cadmoselite (CdSe), -0.5% equibiaxial strain in (10-10)
functional: r²SCAN
cell parameter along the c axis: 7.043 angstrom
ρ_calc: 5.529 g/cm3
mean nearest-neighbour (NN) spacing: 2.651 angstrom
smallest first-neighbour distance of cadmium: 2.651 angstrom
longest center-to-vertex distance in the Cd coordination polyhedron: 2.655 angstrom
(10-10) out-of-plane strain: 0.558 %
measured: unstrained CdSe (hexagonal, class 6mm, P63mc): density 5.68 g/cm³; unstrained CdSe (hexagonal, point group 6mm, P63mc): c = 7.01 Å (single crystal)

ordered Cs0.25K0.25Rb0.5MgP (I4mm), +2% equibiaxial strain in (100)
functional: r²SCAN
cell parameter along the c axis: 16.42 angstrom
ρ_calc: 2.788 g/cm3
mean nearest-neighbour (NN) spacing: 2.927 angstrom
smallest first-neighbour distance of rubidium: 3.485 angstrom
longest center-to-vertex distance in the Rb coordination polyhedron: 4.524 angstrom
(100) out-of-plane strain: -0.584 %

AcZn2PN4 (I-42m), +1.5% equibiaxial strain in (100)
functional: r²SCAN
cell parameter along the c axis: 7.199 angstrom
ρ_calc: 7.279 g/cm3
mean nearest-neighbour (NN) spacing: 1.886 angstrom
smallest first-neighbour distance of actinium: 2.583 angstrom
longest center-to-vertex distance in the Ac coordination polyhedron: 2.583 angstrom
(100) out-of-plane strain: -1.351 %

BeSe (P4/nmm), +0.5% uniaxial strain along [100]
functional: HSE06+D3
cell parameter along the c axis: 5.741 angstrom
ρ_calc: 3.905 g/cm3
mean nearest-neighbour (NN) spacing: 2.242 angstrom
smallest first-neighbour distance of beryllium: 2.242 angstrom
longest center-to-vertex distance in the Be coordination polyhedron: 2.247 angstrom
mean lateral strain ε_lat: -0.116 %
measured: unstrained BeSe (zincblende, F-43m): density 4.32 g/cm³ (calculated (X-ray) density)

rhombohedral KNbO3, -0.75% uniaxial deformation along [1-100]
functional: r²SCAN
cell parameter along the c axis: 6.987 angstrom
ρ_calc: 4.599 g/cm3
mean nearest-neighbour (NN) spacing: 2.065 angstrom
smallest first-neighbour distance of niobium: 1.874 angstrom
longest center-to-vertex distance in the Nb coordination polyhedron: 2.183 angstrom
mean lateral strain ε_lat: 0.338 %
measured: unstrained KNbO3 (orthorhombic, Amm2): density 4.621 g/cm³ (single crystal)

K2NiF4-type Ca2SiO4 (I4/mmm), +2% biaxial strain in the (100) plane
functional: HSE06
cell parameter along the c axis: 11.88 angstrom
ρ_calc: 3.755 g/cm3
mean nearest-neighbour (NN) spacing: 1.967 angstrom
smallest first-neighbour distance of oxygen: 1.761 angstrom
longest center-to-vertex distance in the O coordination polyhedron: 1.822 angstrom
(100) out-of-plane strain: -1.324 %
measured: Ca2SiO4 (K2NiF4 type, I4/mmm): a = 3.564, c = 11.66 Å (synthesized at 22-26 GPa, powder X-ray diffraction); unstrained Ca2SiO4 (orthorhombic): density 2.97 g/cm³ (second of two orthorhombic forms listed)

D1a WNi4, +1% uniaxial deformation along [100]
functional: r²SCAN
cell parameter along the c axis: 3.499 angstrom
ρ_calc: 12.21 g/cm3
mean nearest-neighbour (NN) spacing: 2.499 angstrom
smallest first-neighbour distance of nickel: 2.496 angstrom
longest center-to-vertex distance in the Ni coordination polyhedron: 2.563 angstrom
mean lateral strain ε_lat: -0.368 %
measured: unstrained WNi4 (tetragonal b.c., ordered, I4/m): a = 5.73, c = 3.553 Å (X-ray diffraction)

AuSbTe (C2/c)
functional: r²SCAN
cell parameter along the c axis: 12.56 angstrom
ρ_calc: 8.690 g/cm3
mean nearest-neighbour (NN) spacing: 2.715 angstrom
lattice parameter β (conventional cell): 105.9 °
measured: a = 11.956, b = 4.483, c = 12.341 Å (295 K, powder X-ray diffraction, on the paper's own axes)

CaPdAlSi2 (I-4m2), +2.4% biaxial strain in the (100) plane
functional: r²SCAN
cell parameter along the c axis: 10.78 angstrom
ρ_calc: 4.215 g/cm3
mean nearest-neighbour (NN) spacing: 2.590 angstrom
smallest first-neighbour distance of calcium: 3.129 angstrom
longest center-to-vertex distance in the Ca coordination polyhedron: 3.429 angstrom
(100) out-of-plane strain: -1.642 %

Al2CO (R-3m), +2% equibiaxial strain in (11-20)
functional: HSE06
cell parameter along the c axis: 29.80 angstrom
ρ_calc: 3.351 g/cm3
mean nearest-neighbour (NN) spacing: 1.968 angstrom
smallest first-neighbour distance of carbon: 1.938 angstrom
longest center-to-vertex distance in the C coordination polyhedron: 2.265 angstrom
(11-20) out-of-plane strain: -0.999 %
measured: unstrained Al2CO (wurtzite type, P63mc): density 3.09 g/cm³ (X-ray density, x-ray diffraction)

rubidium fluoride (RbF2) (I4/mmm), +3% uniaxial deformation along [100]
functional: r²SCAN
cell parameter along the c axis: 7.375 angstrom
ρ_calc: 3.616 g/cm3
mean nearest-neighbour (NN) spacing: 2.212 angstrom
smallest first-neighbour distance of rubidium: 2.704 angstrom
longest center-to-vertex distance in the Rb coordination polyhedron: 2.943 angstrom
mean lateral strain ε_lat: -0.911 %

beryllium zinc oxide (BeZnO2) (I-42d), +0.5% equibiaxial strain in (100)
functional: r²SCAN
cell parameter along the c axis: 7.972 angstrom
ρ_calc: 4.878 g/cm3
mean nearest-neighbour (NN) spacing: 1.741 angstrom
smallest first-neighbour distance of beryllium: 1.663 angstrom
longest center-to-vertex distance in the Be coordination polyhedron: 1.666 angstrom
(100) out-of-plane strain: -0.528 %

HoCo3B2 (P6/mmm), +3% uniaxial strain along [11-20]
functional: PBEsol
cell parameter along the c axis: 2.915 angstrom
ρ_calc: 9.530 g/cm3
mean nearest-neighbour (NN) spacing: 2.182 angstrom
smallest first-neighbour distance of boron: 2.042 angstrom
longest center-to-vertex distance in the B coordination polyhedron: 2.059 angstrom
mean lateral strain ε_lat: -0.823 %
measured: unstrained HoCo3B2 (P6/mmm): c = 3.029 Å (298 K)

tetragonal SiS2 (I-42d), +1.6% biaxial strain in the (100) plane
functional: r²SCAN
cell parameter along the c axis: 8.834 angstrom
ρ_calc: 2.236 g/cm3
mean nearest-neighbour (NN) spacing: 2.140 angstrom
smallest first-neighbour distance of silicon: 2.138 angstrom
longest center-to-vertex distance in the Si coordination polyhedron: 2.143 angstrom
(100) out-of-plane strain: -0.709 %
measured: unstrained SiS2 (I-42d): a = 5.42, c = 8.718 Å (diffraction); unstrained SiS2 (Ibam): density 2020 kg/m³ (298 K)

RbScGeCl6 (P312), -0.75% equibiaxial strain in (10-10)
functional: HSE06
remark: doubtful: two programs disagree under PBEsol
cell parameter along the c axis: 7.211 angstrom

CSe2 (Cmce), under an applied pressure of 6 GPa
functional: HSE06+D3
cell parameter along the c axis: 8.633 angstrom
ρ_calc: 4.452 g/cm3
mean nearest-neighbour (NN) spacing: 1.684 angstrom
smallest first-neighbour distance of carbon: 1.684 angstrom
longest center-to-vertex distance in the C coordination polyhedron: 1.684 angstrom
volume change: -36.12 %